DFT results

hexagonal NbMoN₂ (space group No. 187) (+2% biaxial strain in the (0001) plane) was studied in PW91, where its volume equals 11 Å³ per atom. cubic Sr₂TiPbO₆ (space group No. 225) was studied in MACE-MPA-0 (machine-learned potential), where its volume equals 14 Å³ per atom. orthorhombic NbMnB₄ (space group No. 47) (+3% uniaxial strain along [010]) was studied in DFT (PBEsol), where its volume equals 9 Å³ per atom. Within DFT (PBEsol), trigonal W₂MoCrN₄ (space group No. 164) (remark: doubtful) is found to have a volume of 9 Å³ per atom. Within DFT (PBEsol), cubic Hg₃P₂ (space group No. 206) is found to have a volume of 24 Å³ per atom. When HfSiO4 (I41/amd) is measured, the volume is 10.73 Å³/atom (diffraction). cubic HfSiO₄ (space group No. 216) was studied in DFT (PBEsol), where its volume equals 23 Å³ per atom. Within PET-MAD-S 1.6 (machine-learned potential), rhombohedral Ga₄Al₃As₇ (space group No. 160) is found to have a volume of 23 Å³ per atom. Cd7S4Se3 (space group R3m) was studied in optB88-vdW, where its volume equals 28 Å³ per atom. Within DFT (PBEsol), monoclinic CuZr (space group No. 8) (+0.5% biaxial strain in the (001) plane) is found to have a volume of 17 Å³ per atom. Within PET-MAD-S 1.6 (machine-learned potential), tetragonal MgZn₂O₃ (space group No. 119) (+1% biaxial strain in the (100) plane) is found to have a volume of 12 Å³ per atom. Within MACE-MPA-0 (machine-learned potential), monoclinic ordered AlAs₀.₈₇₅Sb₀.₁₂₅ (space group No. 6) (+2.4% uniaxial strain along [010]) is found to have a volume of 24 Å³ per atom. Experimentally, SiS2 (Ibam) has a volume of 24.65 Å³/atom (diffraction). Within r2SCAN+D3(BJ), orthorhombic SiS₂ is found to have a volume of 24 Å³ per atom. As measured, RbH2PO4 (Fdd2) has a volume of 13.04 Å³/atom (diffraction). Within MACE-MPA-0 (machine-learned potential), orthorhombic RbH2PO4 (space group Fdd2) is found to have a volume of 14 Å³ per atom. Within DFT (PBE), Na2LiScF6 (space group Fm-3m) is found to have a volume of 13 Å³ per atom. tetragonal CuCo₂Pd (space group No. 99) was studied in DFT (LDA), where its volume equals 11 Å³ per atom. rhombohedral CuAl₂B₆ (space group No. 166) was studied in DFT (PBE), where its volume equals 9 Å³ per atom. Na4SnS4 (space group P-421c) (-2% uniaxial strain along [110]) was studied in DFT (PBE), where its volume equals 24 Å³ per atom. Within PET-OMAD-S (machine-learned potential), rhombohedral ZnAl (space group No. 166) (+2% biaxial strain in the (0001) plane) is found to have a volume of 15 Å³ per atom. Within revPBE+D3(BJ), orthorhombic ZnSiN₂ (space group No. 33) is found to have a volume of 10 Å³ per atom. Experiment gives Cs2TeCl6 (Fm-3m) a volume of 31.65 Å³/atom (diffraction). vacancy-ordered double perovskite Cs₂TeCl₆ was studied in DFT (LDA), where its volume equals 29 Å³ per atom. In the lab, Er (P63/mmc) shows a volume of 30.64 Å³/atom (diffraction). cubic Er (space group No. 225) was studied in DFT (PBEsol) (remark: not the ground state), where its volume equals 30 Å³ per atom. Within DFT (PBEsol), cubic K2SnBr6 (space group Fm-3m) (+1.5% biaxial strain in the (001) plane) is found to have a volume of 33 Å³ per atom. As measured, KSbSe2 (P-1) has a volume of 30.48 Å³/atom (diffraction). Within PET-MAD-S 1.6 (machine-learned potential), monoclinic KSbSe₂ (space group No. 13) is found to have a volume of 33 Å³ per atom. Within rev-vdW-DF2, rhombohedral GeAs₂STe₃ (space group No. 160) is found to have a volume of 26 Å³ per atom. cubic YNbMo₄ (space group No. 216) was studied in PET-OMat-S (machine-learned potential), where its volume equals 19 Å³ per atom. In the lab, NiAl (Pm-3m) shows a volume of 11.96 Å³/atom (diffraction). NiAl (space group P213) was studied in DFT (r2SCAN), where its volume equals 12 Å³ per atom. orthorhombic ordered Sn₀.₅Ge₀.₂₅Si₀.₂₅ (space group No. 25) (-1% biaxial strain in the (001) plane) was studied in GFN1-xTB (tight binding), where its volume equals 27 Å³ per atom. As measured, unstrained NiAs2 (Pnnm) has a volume of 16.29 Å³/atom (diffraction). monoclinic NiAs₂ (space group No. 15) (+1% uniaxial strain along [001]) was studied in DFT (PBEsol), where its volume equals 17 Å³ per atom. rhombohedral PbSiCS (space group No. 160) (at 2 GPa) was studied in DFT (r2SCAN), where its volume equals 21 Å³ per atom. Within PET-MAD-S 1.6 (machine-learned potential), trigonal PbZnTe₂ (space group No. 156) (remark: doubtful: it relaxed to a cell whose proportions differ from the given one's by over 8%) is found to have a volume of 33 Å³ per atom. Measurements on HfH2 (I4/mmm) find a volume of 8.79 Å³/atom (diffraction). Within DFT (r2SCAN), fluorite HfH2 (space group Fm-3m) is found to have a volume of 9 Å³ per atom. In the lab, CdGa2Te4 (I-4) shows a volume of 31.32 Å³/atom (diffraction). Within CHGNet 0.3.0 (machine-learned potential), defect chalcopyrite CdGa₂Te₄ is found to have a volume of 34 Å³ per atom.